DFT-r2SCAN run on La3 Ni1 in Pnma finished: V/N = 30.3 A^3/atom
DFT-r2SCAN run on Bi1 La1 Pd6 in P4/mmm, neutral V_La, 32-atom cell finished: mean density of states in a window of roughly ±0.4 eV centred on E_F = 0.412 states/eV per atom
r2SCAN+D3(BJ) run on Mo2 Se6 V1 in Cm finished: mean density of states in a window of roughly ±0.4 eV centred on E_F = 0.384 states/eV per atom
DFT-r2SCAN run on Cd3HgSe3Te in P3m1, neutral Cd interstitial, 32-atom cell finished: calculated energy separation between the highest filled and lowest empty states = 0.198 eV
MACE-MPA-0 (machine-learned potential) run on Mg2Zn4Se2S3Te in Cm finished: polycrystalline shear wave velocity = 2.334 km s⁻¹, elastic Debye temperature θ_D = 269.8 K
DFT (LDA) run on S3 Se1 Sn1 Zr1 in Pmn2₁, 2D form, 2 layers (remark: doubtful) finished: CBM depth below vacuum = 6.39 eV
DFT-r2SCAN run on Cu7 O12 Sr1 in Im-3, neutral V_Cu (4-fold site), 40-atom cell finished: average nearest-neighbor outward relaxation at the defect site = 0.055 Å, maximum host-atom displacement = 0.101 Å
WC run on PtPd2Te3Se3 in P3m1, (11-20) surface, 7.8 Å film (remark: doubtful: it includes the strain energy of another functional's geometry) finished: specific surface energy = 0.87 J/m^2
DFT-HSE06 run on Co2Pd3Ni in Cm (remark: doubtful: the cells may be in different spin or electronic states, so their differences needn't come from the stated change) finished: highest spin moment of any atom = 2.371 μ_B
DFT-r2SCAN run on Zr5AgIn3 in P63/mcm finished: mean density of states in a window of roughly ±0.4 eV centred on E_F = 0.836 states/eV per atom
r2SCAN+rVV10 run on Sb1 Sc1 Se2 Te1 in Cm, 2D form, 1 layer finished: harmonic mean of the directional hole effective masses = 0.471 mₑ
MS-PBEl run on Al4PAs3 in Pm, neutral Al vacancy (site 3 of 4), 32-atom cell finished: total magnetic moment per cell = 3 μ_B, highest spin moment of any atom = 0.279 μ_B
DFT-PBEsol run on rock-salt TaC in Fm-3m, Sc substituting for Ta, 1 in 27 finished: substitutional energy = -0.95 eV
DFT-HSE06 run on Si1 Sn7 in P-4m2 finished: calculated E_g = 0.00 eV
SCAN+rVV10 run on Cu3 La2 Mg1 Zn4 in P-4m2, neutral V_Zn (site 2 of 3), 40-atom cell finished: mean density of states in a window of roughly ±0.4 eV centred on E_F = 0.666 states/eV per atom
rVV10 run on Hf3 Se5 Te3 Ti1 in P3m1, Cl_Se (site 5 of 5), 5% Cl finished: mean density of states in a window of roughly ±0.4 eV centred on E_F = 0.377 states/eV per atom
DFT-PBEsol run on Fe2 Mn1 Ni3 in P4/nmm finished: c13 = 140.8 GPa, c33 = 336.3 GPa, c44 = 144.8 GPa, highest spin moment of any atom = 2.518 μ_B, polycrystalline Poisson's ratio ν (Hill average) = 0.272
DFT-PBEsol run on Nb1 O4 Ru1(1 0 0) surface in P-42₁m, 4.8 Å film finished: specific surface energy = 1.49 J/m^2
DFT-HSE06 run on In2W3O12 in Pbcn finished: a-axis lattice constant = 13.60 Å, b = 9.720 Å, lattice parameter c = 9.817 Å, volumetric mass density = 4.981 g/cc, mean distance to the closest neighbouring atom = 1.805 Å, minimum distance between any two atoms = 1.760 Å; vs measured: a = 13.382, b = 9.614, c = 9.713 Å (diffraction, on the paper's own axes)
DFT-r2SCAN run on Ga8 Ni6 Zn1 in R-3, neutral V_Ga (6-fold site), 30-atom cell, from the pure elements finished: formation energy = 2.25 eV
BEEF-vdW run on inverse trirutile Cr2WO6 in P42/mnm (remark: not the ground state) finished: net magnetic moment μ = 0.67 Bohr magnetons per atom
r2SCAN+rVV10 run on HfSe3 in P21/m finished: calculated largest E_g near the Fermi energy = 0.519 eV, calculated energy separation between the highest filled and lowest empty states = 0.519 eV; vs measured: band gap 1.02 eV
r2SCAN+rVV10 run on Mo3 S3 Se5 V1 in P3m1, Ti_Mo (site 1 of 3), 1 in 9 finished: substitutional energy = -0.52 eV
mBEEF run on Ga2 Ru1(0 0 1) surface in Fddd, 13.0 Å film finished: E_vac − E_F = 4.52 eV